Calculated properties

Br2Li5N (#71), +3% isotropic strain within the (001) plane by HSE06 => computed direct gap Eg,dir 3.338 eV, energy relative to the unstrained structure 6.279 meV atom⁻¹, average in-plane stress (tensile positive) 1.942 GPa
AlPo2Tl (#140), +3% isotropic strain within the (001) plane by HSE06 => computed direct gap Eg,dir 0.698 eV, median ħω of optical transitions 3.650 eV, energy relative to the unstrained structure 7.689 meV atom⁻¹, average in-plane stress (tensile positive) 1.051 GPa
PtSe6Sn2 (#12), (001)-plane biaxial strain: +2%, cell clamped out of plane by HSE06 => computed direct gap Eg,dir 1.580 eV
monoclinic aluminum orthoniobate, uniaxially strained by +1.6% along [010] by PBE0@PBE => computed direct gap Eg,dir 6.442 eV
ordered In0.6Al0.4P0.2Sb0.8 (#5), (001)-plane biaxial strain: +3%, cell clamped out of plane by HSE06 => computed direct gap Eg,dir 0.632 eV, hole effective mass (harmonic mean over directions) 0.103 m_e, average in-plane stress (tensile positive) 3.303 GPa
Cl4F2SnTl2 (#12), (001)-plane biaxial strain: +2%, cell clamped out of plane by HSE06 => computed direct gap Eg,dir 4.635 eV
4H-SnS2 (P63mc) by HSE06+D3 => computed direct gap Eg,dir 2.538 eV, median ħω of optical transitions 6.754 eV; vs experiment: SnS2 (P-3m1): smallest direct gap = 2.88 eV (optical measurement)
Cu2GeSe3 (Cmc21), -1% biaxial strain in the (010) plane by HSE06 => computed direct gap Eg,dir 0.983 eV, energy relative to the unstrained structure 1.589 meV atom⁻¹, average in-plane stress (tensile positive) -1.085 GPa; vs experiment: unstrained Cu2GeSe3 (Imm2): band gap = 0.8 eV (thermal gap)
Sr2MgBr6 (C2/m) by HSE06+D3(BJ) => computed direct gap Eg,dir 4.516 eV
cinnabar CdTe (P3121), +3.6% shear strain between [11-20] and [0001] by HSE12s => computed direct gap Eg,dir 1.122 eV, median ħω of optical transitions 4.312 eV; vs experiment: unstrained CdTe (F-43m): band gap = 1.51 eV (single crystal, 300 K, optical absorption)
chalcopyrite BCuSe2 (#122) by AM05 => computed direct gap Eg,dir 1.398 eV
C10H5Cl2NO2 (#2), at 3 GPa by rVV10 => computed direct gap Eg,dir 2.511 eV
Al4AsGa3P6 (#160), +3.6% isotropic strain within the (0001) plane by r2SCAN => computed direct gap Eg,dir 1.517 eV
AgCdPS4 (#82) by TASK => computed direct gap Eg,dir 3.492 eV
BeTe4Zn3 (#115) by B3LYP => computed direct gap Eg,dir 2.891 eV
ordered Cd0.2Mg0.4Zn0.4Se0.2Te0.8 (#8) by r2SCAN => computed direct gap Eg,dir 1.303 eV
As6BiCs3Se12 (#147) by r2SCANh => computed direct gap Eg,dir 2.562 eV
Al15Hf5La3O37 (#9) by r2SCAN (remark: doubtful: the cell isn't fully relaxed) => computed direct gap Eg,dir 4.519 eV
CdI6Pb2 (#162) by LDA => computed direct gap Eg,dir 2.379 eV
Pb4HfZr3S12 (Pm) by HSE06 => computed direct gap Eg,dir 2.092 eV
PbHfO3 (lead hafnium oxide) (#194) by MGGAC => computed direct gap Eg,dir 3.486 eV; vs experiment: PbHfO3 (perovskite, Pbam): band gap = 3.4 eV (optical measurement)
C2H4O2SSe (Pc) by TM => computed direct gap Eg,dir 3.408 eV
S6SnTiZr (#146) by HSE06+D3 => computed direct gap Eg,dir 1.844 eV
ordered Mg0.75Zn0.25S0.25Te0.25Se0.5 (#38), at the lattice parameters of Cd3ZnSTeSe2 by HSE06 => computed direct gap Eg,dir 1.730 eV
F12P2Pd (#2) by HSE06 => computed direct gap Eg,dir 3.169 eV
C7H5NO5 (#2), +0.8% isotropic strain within the (100) plane by LDA => computed direct gap Eg,dir 2.501 eV
As2O9S2 (#14), at 0.5 GPa by HSE12 => computed direct gap Eg,dir 6.542 eV, hole effective mass (harmonic mean over directions) 1.949 m_e
ordered ZnSn0.75Si0.25P2 (#5), (001)-plane biaxial strain: +2.4%, cell clamped out of plane by HSE06 => computed direct gap Eg,dir 1.701 eV, energy relative to the unstrained structure 13.50 meV atom⁻¹, average in-plane stress (tensile positive) 4.064 GPa
C2H3N (P21/c) by DD-r2SCANH => computed direct gap Eg,dir 11.03 eV
SiS2 (silicon(IV) sulfide) (#14), at the lattice parameters of GeS2 by HSE06 => computed direct gap Eg,dir 3.930 eV
InKTe (#63) by HSE06 => computed direct gap Eg,dir 0.458 eV
C3N6Sc2 (#167) by r2SCAN => computed direct gap Eg,dir 3.729 eV